Calculated properties

Formula	Symmetry	System	experiment	Method	Result
TiVGe$_{2}$Si$_{2}$	F222, orthorhombic	at the lattice parameters of TiTaGe$_{2}$Si$_{2}$	-	DFT (PBEsol)	density of states within about 0.2 eV of the Fermi level 0.391 states/eV per atom
Y2Mn2AlSb	Amm2	-	-	DFT (PBE)	density of states within about 0.2 eV of the Fermi level 1.240 states/eV per atom; spin polarisation near the Fermi level -25.94 %; largest spin moment on one atom 2.780 μB
Re3B	Cmcm	-	-	r2SCAN meta-GGA	density of states within about 0.2 eV of the Fermi level 0.533 states/eV per atom
Pd$_{3}$Bi$_{2}$CuSn$_{2}$	Pmm2, orthorhombic	-	-	DFT (PBEsol)	density of states within about 0.2 eV of the Fermi level 0.456 states/eV per atom
Ru2NiSi6	I4/mmm	on the lattice of Co2NiSi6	-	r2SCAN meta-GGA	density of states within about 0.2 eV of the Fermi level 0.381 states/eV per atom
SnSb$_{2}$S$_{2}$Te$_{2}$	I$\bar{4}$m2, tetragonal	-	-	DFT (PBE)	density of states within about 0.2 eV of the Fermi level 0.364 states/eV per atom
rock-salt TaC	Fm$\bar{3}$m, cubic	external pressure of 3 GPa	-	revTPSS	density of states within about 0.2 eV of the Fermi level 0.307 states/eV per atom; mean Fermi velocity 9.761 10⁵ m/s
Pt$_{2}$Pd$_{2}$GeSi$_{3}$	Pm, monoclinic	-4.5% biaxial strain parallel to (001)	-	DFT (PBEsol)	density of states within about 0.2 eV of the Fermi level 0.301 states/eV per atom
FeCo$_{2}$NiB$_{2}$	Cm, monoclinic	[010], [100] shear strain component = +3.6%	-	r2SCAN meta-GGA	density of states within about 0.2 eV of the Fermi level 0.675 states/eV per atom; spin polarisation near the Fermi level -66.37 %; largest spin moment on one atom 2.455 μB
hcp Ru	P6$_{3}$/mmc, hexagonal	-	melting point = 2607 K (CRC Handbook value)	DFT (PBEsol)	density of states within about 0.2 eV of the Fermi level 0.791 states/eV per atom; melting point 2746 K
LiNb$_{2}$O$_{5}$	Cmmm, orthorhombic	ε = +2.25% along [010], all other strain components zero	-	DFT (PBEsol)	density of states within about 0.2 eV of the Fermi level 0.222 states/eV per atom; energy relative to the unstrained cell 5.448 meV/atom; uniaxial stress, positive in tension 6.241 GPa
MgAl$_{2}$CGe	P3m1, trigonal	uniaxial strain ε = -2.4% along [0001]	-	DFT-LDA	density of states within about 0.2 eV of the Fermi level 0.165 states/eV per atom; energy relative to the unstrained cell 2.521 meV/atom; uniaxial stress, positive in tension -2.478 GPa